{"formula": "C10H16O5", "sg": "#1", "case": "P = 2 GPa", "xc": "rVV10", "lattice constant a [Å]": 5.666, "lattice constant b [Å]": 6.297, "lattice constant c [Å]": 7.060, "density [g/cm³]": 1.582, "mean distance to the nearest neighbour [Å]": 1.144, "shortest distance from H to its first shell of neighbours [Å]": 0.990}
{"formula": "Hf4B2GeZn", "sg": "#187", "xc": "PBEsol+SOC", "density of states within about 0.2 eV of the Fermi level [states/eV per atom]": 0.595}
{"formula": "beta-InSe", "case": "initial structure: P63/mmc", "lab value": "band gap 1.34 eV (as the energy of the lowest free exciton, at 17 K, by optical absorption, on a single crystal)", "xc": "evGW0@r2SCAN", "theoretical smallest direct gap [eV]": 1.448}
{"formula": "Rn", "sg": "#225", "xc": "PBEsol+D3(BJ)-ATM+SOC", "volume [Å³ per atom]": 56.3}
{"formula": "zirconium oxide (Zr27O49)", "sg": "#156", "case": "(11-20) biaxial strain, ε = -0.8%", "xc": "DFT (PBEsol)", "energy relative to the unstrained cell [meV/atom]": 1.607, "mean in-plane stress, positive in tension [GPa]": -2.831}
{"formula": "AuSbAs", "sg": "P213", "xc": "PET-OMAD-S (machine-learned potential)", "longitudinal speed of sound in a polycrystal [km/s]": 3.601, "transverse speed of sound in a polycrystal [km/s]": 1.707, "elastic Debye temperature [K]": 203.3}
{"formula": "intermetallic Mn2ZnAu3", "sg": "#65", "xc": "DFT (PBEsol)", "energy of formation [eV per atom]": -0.05}
{"formula": "Cd3Be2STe4", "sg": "Cm", "xc": "r2SCAN+D3(BJ)", "remark": "doubtful", "hole mass (harmonic mean over directions) [m_e]": 0.325}
{"formula": "C22H14N2", "sg": "#14", "case": "P = 1 GPa", "xc": "r2SCAN+rVV10", "remark": "doubtful", "hole mass (harmonic mean over directions) [m_e]": 2.209}
{"formula": "In2Cu2Te3S", "sg": "#5", "case": "+2.4% [001] uniaxial strain, lateral dimensions fixed", "xc": "PET-OMat-S (machine-learned potential)", "energy relative to the unstrained cell [meV/atom]": 3.141, "uniaxial stress, positive in tension [GPa]": 1.465}
{"formula": "La5Nb2O12", "sg": "C2/m", "case": "+1.5% uniaxial strain along [100]", "xc": "HSE06 hybrid DFT", "density of states within about 0.4 eV of the Fermi level [states/eV per atom]": 0.075}
{"formula": "Rb2FeF5", "sg": "P4/mmm", "xc": "mBEEF", "net moment [μB per atom]": 0.00}
{"formula": "barium aluminum oxide (BaAl4O7)", "sg": "#15", "case": "+3.6% [001] uniaxial strain, lateral dimensions fixed", "xc": "HSE06 hybrid DFT", "mean distance to the nearest neighbour [Å]": 1.833, "shortest distance from Al to its first shell of neighbours [Å]": 1.727, "longest distance from Al to its first shell of neighbours [Å]": 1.831}
{"formula": "rubidium calcium chloride (RbCaCl3)", "sg": "#127", "xc": "PET-OMAD-S (machine-learned potential)", "energy of formation [eV per atom]": -2.30}
{"formula": "trigonal Se", "sg": "#154", "lab value": "bulk modulus 8.3 GPa (298 K)", "xc": "DFT-LDA", "remark": "doubtful: it relaxed to a cell whose proportions differ from the given one's by over 8%", "bulk modulus [GPa]": 41}
{"formula": "VSCl", "sg": "C2/m", "case": "-2.4% uniaxial strain along [010], other dimensions held", "xc": "r2SCAN+D3(BJ)", "mean distance to the nearest neighbour [Å]": 2.326, "shortest distance from S to its first shell of neighbours [Å]": 2.267, "longest distance from S to its first shell of neighbours [Å]": 2.272}
{"formula": "intermetallic Ag3Cd", "sg": "#221", "case": "in the Ag3In lattice", "xc": "HSE06 hybrid DFT", "remark": "doubtful", "mean Fermi velocity [10⁵ m/s]": 16.14}
{"formula": "Sc3SbSe2Te4", "sg": "#6", "xc": "Hartree-Fock", "median energy of the optical transitions [eV]": 9.360}
{"formula": "alpha-CO", "case": "P = 2 GPa", "xc": "DD-RSH-CAM", "theoretical band gap [eV]": 11.64}
{"formula": "magnesium manganese selenide (MgMnSe2)", "sg": "#123", "case": "P = 5 GPa", "xc": "HSE06 hybrid DFT", "remark": "not the ground state", "volume [Å³ per atom]": 19.3}
{"formula": "intermetallic LuAuAg", "sg": "#107", "xc": "TM", "volume [Å³ per atom]": 19.5}
{"formula": "intermetallic Ti3Mo13", "sg": "#38", "xc": "r2SCAN meta-GGA", "lattice constant a [Å]": 6.302, "lattice constant b [Å]": 8.889, "lattice constant c [Å]": 8.924, "density [g/cm³]": 9.240, "mean distance to the nearest neighbour [Å]": 2.711}
{"formula": "KAl6", "sg": "Pm-3m", "xc": "r2SCAN meta-GGA", "volume [Å³ per atom]": 34.6}
{"formula": "intermetallic MnPd2Ni", "sg": "#123", "xc": "DFT (PBEsol)", "remark": "not the ground state; without LO-TO splitting", "top optical phonon [cm⁻¹]": 240}